With HSE06, we obtain for La2 N2 Ni2 Si1 Sn1 (P4mm, No. 99) (1 + 1 superlattice) a volume per atom of 16.5 Å³/atom.
Calculations on ZrTe (P-6m2) with PET-MAD-S 1.6 (machine-learned potential) yield a volume per atom of 24.4 Å³/atom. As measured, it has a volume of 23.68 Å³/atom (diffraction).
Calculations on Cu1 Fe1 Ni1 Pt1 (I-4m2, No. 119) with r2SCAN yield a volume per atom of 12.5 Å³/atom.
With MACE-MPA-0 (machine-learned potential), we obtain for Cu5 In1 (P-62m, No. 189) a volume per atom of 13.6 Å³/atom.
Calculations on Ag1 Sb1 Se1 (Pnma, No. 62) with r2SCAN yield a volume per atom of 29.5 Å³/atom.
With PBEsol, we obtain for CsKTlGaPb2 (Pm) (2 + 2 superlattice) a volume per atom of 36.1 Å³/atom.
With PBEsol, we obtain for LiBaCaCuO4 (Pmm2) (2 + 2 superlattice) a volume per atom of 13.2 Å³/atom.
Calculations on ordered GeAs<sub>0.5</sub>P<sub>0.5</sub> (Amm2, No. 38) (3 + 3 superlattice) with PET-OMat-S (machine-learned potential) yield a volume per atom of 19.7 Å³/atom.
Calculations on Ge1 Pt1 Se1 (P2<sub>1</sub>3, No. 198) with PBEsol yield a volume per atom of 18.2 Å³/atom. Experimentally, Ge1 Pt1 Se1 (Pca21) has a volume of 18.24 Å³/atom (diffraction).
Calculations on Au1 B4 Mg1 (P6/mmm, No. 191) (2 + 2 superlattice) with TM yield a volume per atom of 9.8 Å³/atom.
With PBEsol, we obtain for Ag2 Al1 Ga1 Pd4 (Pmmm, No. 47) (1 + 1 superlattice) a volume per atom of 14.8 Å³/atom.
Calculations on Hg5 S2 Te4 Zn1 (P3m1, No. 156) with SevenNet-0 (machine-learned potential) yield a volume per atom of 32.3 Å³/atom.
Calculations on Au1 Cd1 Ti4 (P4/mmm, No. 123) (1 + 1 superlattice) with r2SCAN yield a volume per atom of 17.6 Å³/atom.
Calculations on Co1 Ir2 Pd1 Si4 (Pm, No. 6) with r2SCAN yield a volume per atom of 13.7 Å³/atom.
Calculations on Au1 Mg1 Pt1 Ta1 (P4mm, No. 99) (1 + 1 superlattice) with PBEsol yield a volume per atom of 16.3 Å³/atom.
Calculations on Ag1 Au1 K2 P2 Rb2 (Pm, No. 6) (2 + 2 superlattice) with PBEsol yield a volume per atom of 28.8 Å³/atom.